Computed values

According to PBEsol on r2SCAN geometries, the coherent (111) twin boundary in ScAl3 (Pm-3m) (under 2% tensile biaxial strain in the plane) (remark: not checked against measurements) has a fault energy of 46.2 mJ/m².
In experiments on TiSi (Pnma), the formation enthalpy is -143 kJ/mol (mass spectrometry). At the rev-vdW-DF2 level, FeB-type TiSi (Pnma) shows a formation energy of -0.76 eV per atom.
At the RPBE//rev-vdW-DF2 level, a cyclopentadienyl (Cp) adlayer on Mo(111) (1.2 nm² cell) (remark: not checked against measurements; a forced packing, past saturation) shows a mean formation energy per adsorbate (5.0 per nm², against CH4(g) and H2(g)) of 6.83 eV and a mean formation energy per adsorbate (5.8 per nm², against CH4(g) and H2(g)) of 11.12 eV.
According to ωB97M-V//PBE0-D3(BJ), the gas-phase reaction ZrCp(NMe2)3 + HF → ZrCpF(NMe2)2 + HNMe2 (remark: not checked against measurements; the reactants first form a complex; the barrier from the reactants' complex may be much higher) has an activation enthalpy at 298 K (one step, from separated reactants) of -54.7 kJ/mol, a Gibbs energy of activation at 298 K and 1 bar (one step, from separated reactants) of -6 kJ/mol, a Gibbs energy of activation at 500 K and 1 bar (one step, from separated reactants) of 27 kJ/mol and a Gibbs energy of activation at 700 K and 1 bar (one step, from separated reactants) of 60 kJ/mol.
At the ωB97M-V//ωB97X-D3(BJ) level, the gas-phase dissociation SbCl2(SMe)⁺ → SbCl2 + SMe⁺ (remark: not checked against measurements) shows a dissociation energy at 0 K of 2.69 eV.
At the scalar-relativistic r2SCAN level, an isolated pair of neutral Tc and Au atoms (lowest electronic state found, spin-unrestricted) shows a net number of unpaired spins (1.5 Å apart) of 4, a net number of unpaired spins (1.6 Å apart) of 4, a net number of unpaired spins (1.8 Å apart) of 4, a net number of unpaired spins (2 Å apart) of 6 and a net number of unpaired spins (2.2 Å apart) of 6.
At the optB88-vdW//rev-vdW-DF2 level, Co(CO)2(NO)* → Co(CO)2* + NO* on Co/Si-terminated CoSi2(110) (remark: this method puts whole depositions too far uphill) shows a reaction energy (each species adsorbed separately) of -0.23 eV.
According to DD-PBE0 on HSE06 geometries, the (C_N–C_Si) defect complex in beta-Si3N4 (P63/m) (charge +2, spin 1/2, on the N site with 3 Si at a mean 1.73 Å, about Cs symmetry, nucleus: Si with 4 N at 1.71 to 1.74 Å, 2.78 Å from the atom with the most spin, mean of 2 alike) (remark: the isotropic part lacks core polarization) has an isotropic ²⁹Si hyperfine coupling a of -69.4 MHz and an axial ²⁹Si hyperfine coupling b (A∥ = a + 2b) of -5.02 MHz.
According to ωB97M-V/SMD//B3LYP-D4, TS1 of Si-N scission by HF(aq) (silicon nitride modeled as the cluster Si(NHSiH3)F2-NHSiH3) (3 further explicit waters, etchant at 1 mol/L, associative path; at this point: Si-F forms and 2 H transfers) has a Si-N Wiberg bond order (bond to the leaving group) of 0.81, an intrinsic atomic orbital charge on the central Si of 1.93 e, an intrinsic atomic orbital charge on the leaving N of -1.20 e and a Si-F Wiberg bond order (forming bond) of 0.13.
At the ωB97X-D3(BJ) level, gaseous TeH(OMe)⁻ (doublet, anion of: hydrido(methoxo)tellurium) shows a zero-point energy of 1.232 eV, a lowest harmonic wavenumber of 122 cm-1 and a highest harmonic wavenumber of 2910 cm-1.
According to B2GP-PLYP-D3(BJ)//ωB97X-D3(BJ), the gas-phase ion-pair formation e⁻ + Cu(acac) → Cu⁺ + acac⁻ + e⁻ (acac: acetylacetonato) (remark: not checked against measurements) has a thermochemical threshold energy at 0 K of 8.55 eV.
According to r2SCAN+rVV10, the ligand transfer F* + Hhfac → hfac* + HF, which hands hfac to a top Ga atom (originally bonded to 3 F and 2 O) on fluorinated β-Ga2O3(010), with 11.6 F per nm² (1.37 nm² cell) (remark: the surface is metastable, as it has a lower form) has a Bader charge of the reacting Ga atom at the transition state of 2.13 e, a Bader charge of the reacting F atom at the transition state of -0.73 e and a Bader charge of the reacting H atom at the transition state of 0.72 e.
According to HSE06 (relaxed in HSE06), N_O in amorphous In-Ga-Zn-O (In:Ga:Zn = 3:1:1) (at an O site originally bonded to In at 2.06 Å, In at 2.06 Å, In at 2.17 Å) (remark: a learned potential made the glass; not checked against measurements, and a related check on crystals missed; one site in one model) has a transition level below conduction band (+1/0) of 0.60 eV, a transition level below conduction band (0/-1) of 0.49 eV, a transition level above valence band (+1/-1) of 1.77 eV, a transition level above valence band (+1/0) of 1.72 eV and a transition level above valence band (0/-1) of 1.83 eV.
At the r2SCAN+rVV10 level, one CO2 molecule in low-density amorphous form of SiO2 (at one cell's lowest site, centred 3 Å from the nearest atom of the undisturbed glass, closest contact C to O 3.01 Å, at rest) (remark: the glass is a bond-switching model) shows a harmonic wavenumber of the guest with the glass held still (7th highest mode) of 60 cm-1, a harmonic wavenumber of the guest with the glass held still (8th highest mode) of 50 cm-1 and a harmonic wavenumber of the guest with the glass held still (9th highest mode) of 50 cm-1.
At the ωB97M-V//ωB97X-D3(BJ) level, the gas-phase dissociation MoCl2(OMe)⁻ → MoCl(OMe) + Cl⁻ (remark: not checked against measurements) shows a dissociation energy at 0 K of 2.36 eV.
At the ωB97X-D3(BJ) level, an intermediate of the gas-phase addition WO2Cl2 + NH3 → W(NH2O)(OH)Cl2 (singlet, whose only reacting bonds are the old H-N and the new N-O) shows an entropy at 298 K and 1 bar relative to the separated reactants of -134.8 J/(mol K) and a total Hirshfeld charge on the first reactant's atoms of -0.60 e.